Simulation summary

| crystal | symmetry | experiment | functional | remark | volume [Å³ per atom] |
|---|---|---|---|---|---|
| YAP (yttrium orthoaluminate) | - | YAlO3 (P63/mmc): volume 12.34 Å³/atom (diffraction) | HSE06 | - | 10 |
| Y<sub>5</sub>Ge<sub>4</sub> | C2/m, no. 12 | Y5Ge4 (Pnma): volume 24.04 Å³/atom (298 K, diffraction) | MACE-MPA-0 (machine-learned potential) | - | 24 |
| ordered Cd<sub>0.2</sub>Hg<sub>0.8</sub>Se<sub>0.6</sub>Te<sub>0.4</sub> | Imm2, no. 44 | - | PET-OMat-S (machine-learned potential) | - | 33 |
| YPt<sub>2</sub>In | P2<sub>1</sub>/m, no. 11 | - | r²SCAN | - | 20 |
| Na2ReI6 | P-31m | - | r²SCAN+rVV10 | not the ground state | 37 |
| Co<sub>4</sub>Al | C2/m, no. 12 | - | PET-OMat-S (machine-learned potential) | - | 11 |
| SrNi<sub>2</sub>Ge<sub>2</sub> | Fmmm, no. 69 | - | MACE-MPA-0 (machine-learned potential) | - | 18 |
| BaCu<sub>2</sub>O<sub>3</sub> | P2/m, no. 10 | - | MACE-MPA-0 (machine-learned potential) | - | 16 |
| Hf<sub>4</sub>ZrAl | P-6, no. 174 | - | r²SCAN | - | 21 |
| In<sub>2</sub>AlGa<sub>3</sub>P<sub>4</sub>As<sub>2</sub> | C2, no. 5 | - | r²SCAN | - | 23 |
| ordered Ta<sub>0.25</sub>Nb<sub>0.75</sub>Ru | P4/mmm, no. 123 | - | PET-OMAD-S (machine-learned potential) | - | 16 |
| CaIn<sub>2</sub>TeS<sub>3</sub> | C2, no. 5 | - | r²SCAN | - | 28 |